First-principles data

Compound & Space group & System & Theory & Remark & Result & expt. \\
\hline
Na2PbSnCl6 & R3 & - & HSE06 & without LO-TO splitting & top zone-centre optical mode 236 1/cm & - \\
MgTa2Zr & P4mm & - & PBEsol & - & N(E) within ~0.2 eV of EF 0.944 states/eV per atom; Drude plasma energy ħω_p averaged over directions 4.687 eV; basal-plane Drude plasma energy ħω_p 5.434 eV; ρ × λ (directional average) 10.10 10⁻¹⁶ Ω m²; in-plane ρλ product 7.474 10⁻¹⁶ Ω m²; ρ × λ parallel to the c axis 33.98 10⁻¹⁶ Ω m² & - \\
Ga7P6Sb & R3m & - & PBEsol & without LO-TO splitting & top zone-centre optical mode 372 1/cm & - \\
RbCdP & P4/nmm & - & PBEsol & - & E_form -0.34 eV atom⁻¹ & - \\
Li2AlIrO4 & P2/m & (100) in-plane biaxial strain of +1% & r2SCAN & - & elastic strain energy 2.330 meV atom⁻¹; direction-averaged in-plane stress σip (positive for tension) 4.140 GPa & - \\
rock-salt NbC & Fm-3m & - & rev-vdW-DF2 & - & volume 11.3 Å^3/atom & volume 11.16 Å³/atom (diffraction) \\
InN & F-43m & -4.5% biaxial strain in the (110) plane & SevenNet-l3i5 (machine-learned potential) & - & volume 15.4 Å^3/atom & unstrained InN (P63mc): volume 15.39 Å³/atom (diffraction) \\
ZrHfC2 & R3m & - & PBEsol0 & - & volume 15.9 Å^3/atom & - \\
Ba3Au2Zn2As4 & P-3m1 & - & PBEsol & - & volume 25.4 Å^3/atom & - \\
CdS & P42/mnm & - & PET-MAD-S 1.6 (machine-learned potential) & - & orientation-averaged phonon thermal conductivity at 300 K 4.687 W m-1 K-1; κph(300 K) perpendicular to the c axis 4.406 W m-1 K-1; lattice thermal conductivity parallel to c (300 K) 5.248 W m-1 K-1; average lattice thermal conductivity of the isotopically pure crystal at 300 K 4.788 W m-1 K-1 & CdS (P63mc): thermal conductivity 20 W/(m K) (300 K, approximate); CdS (greenockite, P63mc): thermal conductivity 14 W/(m K) (in the basal plane); CdS (wurtzite, P63mc): thermal conductivity 0.2 W/(cm K) (along c) \\
TiSi2-type titanium digermanide & - & (001) in-plane biaxial strain of -0.5% & HSE06 & - & N(E) within ~0.2 eV of EF 0.275 states/eV per atom; elastic strain energy 0.493 meV atom⁻¹; direction-averaged in-plane stress σip (positive for tension) -1.045 GPa & - \\
Pb4ZnSe2Te3 & R3m & - & PBEsol & - & E_form -0.37 eV atom⁻¹ & - \\
Hg2Zn3STe4 & R3m & - & HISS & - & volume 29.0 Å^3/atom & - \\
Li4AgCl5 & R-3m & - & PBEsol+D3 & - & E_form -1.88 eV atom⁻¹ & - \\
SrZnAsI & R-3m & - & HSE06+D3 & - & lowest optical phonon frequency at Γ (imaginary shown as negative) 29.54 1/cm & - \\
HgZnSe2 & Cm & at 1 GPa & GW (G0W0 from HSE06) & - & theoretical Eg 1.12 eV & - \\
KIBr2 & R-3m & - & PBEsol & without LO-TO splitting & top zone-centre optical mode 170 1/cm & - \\
Ba3La4S9 & R3 & - & r2SCAN+D3(BJ)-ATM & - & average electronic part of the relative permittivity 4.830; directionally averaged long-wavelength refractive index 2.198; Δn (ne − no) 0.060 & - \\
InGaAl2P4 & P-4m2 & - & AM05 & - & theoretical direct band gap 1.630 eV & - \\
CaCrOSe & Pmn21 & - & HSE06 & doubtful: it relaxed to a cell whose proportions differ from the given one's by over 8% & volume 19.6 Å^3/atom & - \\
SrMg4O5 & C2/m & - & r2SCAN & - & static k value 12.0 & - \\
SrPdAg4 & F-43m & - & MACE-MPA-0 (machine-learned potential) & - & E_form -0.19 eV atom⁻¹ & - \\
In3Al2N3As2 & R3m & - & r2SCAN+D3(BJ) & - & volume 17.8 Å^3/atom & - \\
Cd4Pb2SSe5 & P3m1 & - & PET-OMat-S (machine-learned potential) & - & volume 32.2 Å^3/atom & - \\